- cubic MoGaF6 in Fm-3m, no. 225: r2SCAN meta-GGA volume 15.3 Å³/atom
- monoclinic Mg2SnO4 (magnesium orthostannate) in C2/m, no. 12, ε_[100] = -0.75%, uniaxial: r2SCAN meta-GGA volume 11.4 Å³/atom
- orthorhombic CTe2 (carbon ditelluride) in Cmce, no. 64, external pressure of 0.5 GPa: SCAN+rVV10 volume 31.2 Å³/atom
- tetragonal La2NiAl4Ge2 in I4/mmm, no. 139: MACE-MPA-0 (machine-learned potential) volume 20.6 Å³/atom
- tetragonal CrCoPt2 in P4/mmm, no. 123, +4.5% biaxial strain parallel to (001): HSE06 hybrid DFT (remark: doubtful: the cells may be in different spin or electronic states, so their differences needn't come from the stated change) volume 14.8 Å³/atom; vs measured: unstrained CrCoPt2 (P4/mmm): volume = 13.66 Å³/atom (diffraction)
- monoclinic GeCl3F3Si in C2/m, no. 12, external pressure of 4 GPa: r2SCAN+rVV10+SOC volume 18.7 Å³/atom
- cubic BaSnF6 (barium hexafluorostannate) in Fm-3m, no. 225, +0.8% biaxial strain parallel to (111): PET-MAD-S 1.6+D3(BJ) (machine-learned potential) volume 23.9 Å³/atom
- hexagonal Hf2S (dihafnium sulfide) in P6_3/mmc, no. 194: r2SCAN-L volume 19.3 Å³/atom
- monoclinic In2SnF6 in C2/m, no. 12: OFR2 volume 17.9 Å³/atom
- triclinic Cd2Be4Se3S3 in P1, no. 1: r2SCAN meta-GGA volume 18.9 Å³/atom
- trigonal Hg5ZnS2Te4 in P3m1, no. 156, ε_[1-100] = -1%, uniaxial: r2SCAN meta-GGA volume 31.0 Å³/atom
- Mg8Pt4Pd2LiZn in P2/m: HSE06 hybrid DFT volume 16.0 Å³/atom
- tetragonal SrRhNiBiSb in P4/nmm, no. 129: GGA-PBEsol volume 21.7 Å³/atom
- Sc3RuCo2Ga3 in P-62m: GGA-PBEsol volume 15.3 Å³/atom
- PbMoF6 in I4/m: r2SCAN meta-GGA volume 20.3 Å³/atom
- YAg4In in Cmmm: PET-OMat-S (machine-learned potential) volume 21.5 Å³/atom
- rhombohedral Zn2SbFe3O8 in R-3m, no. 166: GGA-PBEsol volume 11.1 Å³/atom
- cubic indium nitride, external pressure of 15 GPa: GFN1-xTB (tight binding) volume 15.2 Å³/atom; vs measured: InN (P63mc) at ambient pressure: volume = 15.39 Å³/atom (diffraction)
- chalcopyrite-type zinc tin antimonide, ε_[100] = +3%, uniaxial: DFT-LDA volume 30.3 Å³/atom
- CaAuLi3 in I4mm: GGA-PBEsol (remark: doubtful: two programs disagree under PBEsol) volume 22.1 Å³/atom
- Pd4AuCuSn2 in Pmmm, -4.5% biaxial strain in the (001) plane: HSE06 hybrid DFT volume 15.7 Å³/atom
- monoclinic Co3Pt3Cu in Cm, no. 8: EAM (force field) volume 12.6 Å³/atom
- orthorhombic CaS2 (calcium disulfide) in Pna2_1, no. 33: vdW-DF-C09 volume 21.9 Å³/atom
- CrNiF6 in R-3, -3% biaxial strain in the (0001) plane: HSE06 hybrid DFT volume 11.7 Å³/atom